According to HSE06, CeAs$_{5}$ in P2$_{1}$/m (at 4.5 GPa) has a theoretical band gap E$_{g}$ of 0.00 eV.
According to HSE06, V$_{6}$PdSn in P3 has a theoretical band gap E$_{g}$ of 0.00 eV.
According to SevenNet-0 (machine-learned potential), YNiPb in P6$_{3}$/mmc has a B$_{0}$ of 76 GPa.
According to DD-r2SCANH, NaGeBiTe$_{3}$ in P3m1 (+2% uniaxial strain along [0001], other dimensions held) has a theoretical min. direct gap of 1.522 eV.
According to r²SCAN, Y$_{2}$SeO$_{6}$ in I$\bar{4}$2m (-3% biaxial strain in the (110) plane, other dimensions held) has an average distance from each atom to its closest neighbor of 1.891 Å, a shortest Y nearest-neighbour distance of 2.221 Å and a maximum distance from Y to its first-shell neighbors of 2.238 Å.
At the PET-OMat-S (machine-learned potential) level, La2SbSe in Imma shows a transverse acoustic velocity v$_{T}$ in polycrystalline form of 2.183 km s⁻¹ and a Debye characteristic temperature from elastic data of 228.7 K.
According to r2SCAN+D3(BJ), InTeF in P$\bar{1}$ has a ΔH$_{f}$ of -1.43 eV/atom.
According to r²SCAN, LuS$_{2}$ in C2/m has a ΔH$_{f}$ of -1.94 eV/atom.
According to r²SCAN, BaSrIn$_{4}$O$_{8}$ in Pm has a shortest O nearest-neighbour distance of 2.154 Å and a maximum distance from O to its first-shell neighbors of 2.287 Å.
At the HSE06+D3 level, C$_{6}$Cl$_{2}$N$_{4}$S$_{2}$ in P2$_{1}$/c shows an a-axis length of 4.043 Å, a b of 7.354 Å, a c lattice constant of 15.83 Å, a density ρ of 1.922 g/cm^3, an average distance from each atom to its closest neighbor of 1.437 Å and a conventional unit cell angle β of 104.9 degrees. Measurements on it find a = 3.842, b = 7.434 Å (single crystal, 293 K, single-crystal X-ray diffraction, on the paper's own axes).
According to M06, Rb$_{2}$K$_{2}$AgAuP$_{2}$ in Pm (-1.5% biaxial strain in the (010) plane) has a theoretical band gap E$_{g}$ of 2.40 eV.
According to r²SCAN, Th$_{2}$NiSnN$_{2}$As$_{2}$ in P$\bar{4}$m2 has a cell volume per atom of 19.1 Å³ per atom.
According to r²SCAN, Mg2HfBiO6 in R3, rhombohedral ((0001) plane strained biaxially by +2.4%, remaining dimensions unchanged) has a DOS near E$_{F}$ (about ±0.2 eV) of 0.480 states/eV per atom and an average in-plane normal stress (+ tensile, − compressive) of 8.219 GPa.
According to r²SCAN, Hf$_{2}$NbMo$_{3}$ in R$\bar{3}$m (-1% biaxial strain in the (0001) plane) has a (0001) out-of-plane strain of 0.950 %.
According to r²SCAN, PdNiSi$_{2}$ in P4mm has an a-axis length of 3.242 Å, a c lattice constant of 4.885 Å, a density ρ of 7.155 g/cm^3 and an average distance from each atom to its closest neighbor of 2.354 Å.
At the MACE-MPA-0 (machine-learned potential) level, PuIn$_{3}$ in Pm$\bar{3}$m (remark: not the ground state) shows a B$_{0}$ of 51 GPa.